- tetragonal AuPt2Mg3 in P4/mmm, #123: AM05 average volume per atom 15.9 Å3/atom
- cubic silver(I) hexafluorophosphate (AgPF6) in Fm-3m, #225: optB88-vdW average volume per atom 17.3 Å3/atom
- rhombohedral Ni2PdCo in R3m, #160, +1.2% biaxial strain in the (0001) plane: HISS (remark: doubtful: the cell isn't fully relaxed) average volume per atom 13.2 Å3/atom
- L12 Mn3Ge: SevenNet-0 (machine-learned potential) average volume per atom 12.2 Å3/atom
- rhombohedral CuAuCl6 in R-3, #148: DFT (r2SCAN) average volume per atom 22.4 Å3/atom
- orthorhombic GaIn4Sb5 in Imm2, #44: DFT (r2SCAN) average volume per atom 33.9 Å3/atom
- inverse perovskite InTi3N, +1% biaxial strain in the (001) plane: DFT (LDA) average volume per atom 14.0 Å3/atom
- tetragonal Al3In2N5 in I-4m2, #119: TM average volume per atom 12.3 Å3/atom
- monoclinic gallia, -1% uniaxial strain along [010]: DFT (r2SCAN) average volume per atom 10.5 Å3/atom [lab value: unstrained Ga2O3 (C2/m): volume 10.44 Å³/atom (273 K, diffraction)]
- trigonal Al2CaC2 in P-3m1, #164: DFT (LDA) average volume per atom 12.4 Å3/atom
- rhombohedral Ga5P4Sb in R3m, #160, at 6 GPa: PET-MAD-S 1.6 (machine-learned potential) average volume per atom 20.3 Å3/atom
- GeSe2 in I-42d, -1.5% biaxial strain in the (110) plane: rVV10 (remark: doubtful: it relaxed to a cell whose proportions differ from the given one's by over 8%) average volume per atom 27.5 Å3/atom
- orthorhombic Hg4CdSe5 in Imm2, #44: DFT-PBEsol average volume per atom 28.7 Å3/atom
- tetragonal PdCoNb4Ti6 in I4/mmm, #139: MS0 average volume per atom 16.2 Å3/atom
- rhombohedral GaCdAsS in R3m, #160, -2% biaxial strain in the (0001) plane: DFT (r2SCAN) average volume per atom 23.3 Å3/atom
- Sc2GaN3 in P2/m: optPBE-vdW average volume per atom 11.1 Å3/atom